1. CuInO2 (copper indium oxide) (R3m), -1.5% uniaxial strain along [11-20]: PET-OMAD-S (machine-learned potential) mean atomic volume 13.4 Å³ per atom [expt.: unstrained CuInO2 (R-3m): volume 13.60 Å³/atom (diffraction)]
2. HgCd3S3Te (Cm): Stillinger-Weber (force field) Hill shear modulus 30.34 GPa, Hill-averaged Young's modulus 77.23 GPa
3. GaAl2N3 (Cm), +1.5% biaxial strain in the (010) plane: LDA calculated minimum direct band gap 3.173 eV [expt.: GaAl2N3 (alloy, P63mc): band gap 4.87 eV (film, optical transmittance and reflectance)]
4. TiC (titanium carbide) (P63/mmc), -1% biaxial strain in the (10-10) plane: PBEsol unit-cell edge length c 4.209 Å, ρ 4.245 g cm⁻³, mean distance to the closest neighbouring atom 2.069 Å, distance from carbon to the closest atom in its first coordination shell 2.069 Å, d_max from C to its first coordination shell 2.104 Å, strain perpendicular to the (10-10) plane 1.108 % [expt.: unstrained TiC (face centered cubic, Fm-3m): density 4.92 g/cm³]
5. Co2TaO4 (Imma): PBE density of electronic states g(E) within roughly 0.4 eV on either side of the Fermi level 0.402 states/eV per atom, spin polarization P close to the Fermi level -88.00 %, maximum site-projected spin moment 2.240 Bohr magnetons
6. GaP (gallium phosphide), on the lattice of InP: SevenNet-0 (machine-learned potential) (remark: without LO-TO splitting) top zone-centre optical mode 248 1/cm [expt.: unstrained GaP (zinc blende, F-43m): highest zone-centre phonon 367 cm⁻¹ (Raman spectroscopy)]
7. LaCrO3 (Pm-3m): AM05 (remark: not the ground state) magnetic moment per atom 0.60 Bohr magnetons per atom
8. Li2BiNbO6 (Amm2): r2SCAN harmonic mean of the directional hole effective masses 3.380 m₀
9. LiGaC (F-43m): r2SCAN mean atomic volume 10.1 Å³ per atom
10. InB2N3 (Cm): RPBE calculated minimum direct band gap 2.492 eV
11. Pt3Hg (Pm-3m), -0.8% biaxial strain in the (111) plane: r2SCAN frequency of the lowest Γ-point optical mode (negative values denote imaginary frequencies) 95.97 1/cm
12. NbZr2O6 (Immm), at 4 GPa: PBEsol density of electronic states g(E) within roughly 0.2 eV on either side of the Fermi level 0.609 states/eV per atom